According to HSE, BeHg3SeTe3 (Amm2) has a calculated smallest direct gap of 0.510 eV and a median energy of the optical transitions of 3.854 eV.

According to HSE, Cu2HgSnS3Te (Cm) (+3.6% [001]/[010] shear strain) (remark: doubtful) has a calculated smallest direct gap of 0.513 eV.

At the HSE level, Cs3LuF6 (Fm-3m) (in the Cs3ScF6 lattice) shows a calculated smallest direct gap of 7.796 eV.

At the HSE level, SrSiOSe2 (P2_12_12_1) shows a calculated smallest direct gap of 4.379 eV, a shear modulus (Hill average) of 20.47 GPa, a Young's modulus (Hill average) of 47.54 GPa, a Poisson's ratio (Hill average) of 0.161, a longitudinal speed of sound in a polycrystal of 3.568 km/s and a transverse speed of sound in a polycrystal of 2.267 km/s.

In the lab, AlN (F-43m) shows a smallest direct gap of 5.93 eV (film, spectroscopic ellipsometry). According to GW (G0W0 from HSE06), cubic AlN (F-43m) (at 9 GPa) has a calculated smallest direct gap of 6.915 eV.

At the HSE level, Pb2Zn2S3Te (R3m) (on the lattice of Pb2Cd2S3Te) shows a calculated smallest direct gap of 1.608 eV.

At the HSE level, LuBrClI (P-1) (in the LaBrClI lattice) shows a calculated smallest direct gap of 3.674 eV.

At the DSH level, FeNb2S6 (Cm) (+1.6% uniaxial strain along [010]) (remark: doubtful: the step to a band edge, which was taken from another method's bands, may not hold here) shows a calculated smallest direct gap of 1.875 eV.